rVV10 run on MAX-phase Cr2CGe finished: density of states N(E) averaged over approximately EF ± 0.2 eV = 0.973 states/eV per atom
LAK run on ordered AlP0.25As0.75 [Pmm2] finished: enthalpy of formation = -0.62 eV/atom
GLLB-SC run on Be5 Cd3 Hg3 S12 Zn1 [P31m], -4.5% biaxial strain in the (0001) plane finished: hole conductivity effective mass (directional harmonic mean) = 0.475 m₀
GFN1-xTB (tight binding) run on Al1 As3 Ga2 [Imm2], +3% biaxial strain in the (001) plane finished: lowest zone-center optical phonon frequency (negative if imaginary) = 64.96 cm-1
RPBE run on Ba2AlNbO6 [Fm-3m] (remark: without LO-TO splitting) finished: highest-frequency Γ mode without LO–TO splitting = 714 cm-1
PBE+D3(BJ) run on Mo1 Se1 Te1 [P-6m2] (remark: doubtful) finished: electron effective mass = 0.48 m₀
vdW-DF run on ZrNbC2 [P4/mmm] finished: bulk modulus = 244 GPa
PBE run on N3 Nb2 Ta1 [Amm2] finished: density of states N(E) averaged over approximately EF ± 0.2 eV = 0.084 states/eV per atom
HSE06 run on hafnium disulfide (HfS2), isolated sheet, +2.25% biaxial strain in its plane finished: calculated E_gap = 2.32 eV
LDA run on Fe1 H4 Rb1 [P4/mmm] (remark: not the ground state; doubtful: it includes the strain energy of another functional's geometry) finished: enthalpy of formation = -0.06 eV/atom
PET-OMat-S (machine-learned potential) run on Mo1 Nb3 Se8 [Pmm2] (remark: doubtful: it includes the strain energy of another functional's geometry) finished: enthalpy of formation = -0.79 eV/atom
MACE-MPA-0 (machine-learned potential) run on La1 O6 Sc2 Y1 [R32] (remark: without LO-TO splitting) finished: highest-frequency Γ mode without LO–TO splitting = 664 cm-1
r2SCAN0 run on cubic double perovskite BYNO finished: calculated E_gap = 5.63 eV [measured: band gap 3.8 eV (powder, diffuse reflectance)]
r2SCAN run on Ge1 O6 Si1 Sn1 [P1], -4.5% biaxial strain in the (001) plane, other dimensions held finished: mean distance to the closest neighbouring atom = 1.692 Å, d_min(Ge–first shell) = 1.725 Å, longest Ge–neighbour distance in the first coordination sphere = 1.753 Å
PBE run on Cd3 Cu2 P10 [R3m] (remark: doubtful) finished: hole conductivity effective mass (directional harmonic mean) = 0.472 m₀
LDA run on vanadium disulfide (VS2), isolated sheet, on the lattice of VSe2 finished: spin polarisation near the Fermi level = 1.33 %, highest spin magnetic moment among all atomic sites = 0.139 μB